DFT results

Rb₂RhInH₆ in Fm3̄m, no. 225
functional: r2SCAN
atomic volume: 14.6 Å³ per atom

YGaI in P3̄m1, no. 164
functional: r2SCAN+rVV10
atomic volume: 28.6 Å³ per atom

CaHgCl₄ in Pc, no. 7
functional: r2SCAN+rVV10
atomic volume: 25.3 Å³ per atom

AlB2-type BaGa₂
functional: r2SCAN
atomic volume: 28.9 Å³ per atom

AlB2-type ThSi₂
functional: r2SCAN+rVV10
atomic volume: 20.3 Å³ per atom
lab value: volume = 20.38 Å³/atom (diffraction)

NiPtS₂ in Pmna, no. 53
functional: r2SCAN
atomic volume: 17.1 Å³ per atom

MgHgIn in P4mm, no. 99
functional: r2SCAN
atomic volume: 22.7 Å³ per atom

ScOs₂Sb in Fm3̄m, no. 225
functional: r2SCAN
atomic volume: 16.2 Å³ per atom

MoO3 in Ama2
functional: r2SCAN
atomic volume: 13.1 Å³ per atom
lab value: MoO3 (Pnma): volume = 12.69 Å³/atom (diffraction)

SrPdPtAs₂ in I4̄m2, no. 119
functional: r2SCAN+rVV10
atomic volume: 19.9 Å³ per atom

Pd₂AgH in P3̄m1, no. 164
functional: PBEsol
atomic volume: 12.0 Å³ per atom

GeBr₅Cl in P1, no. 1
functional: rev-vdW-DF2
atomic volume: 33.8 Å³ per atom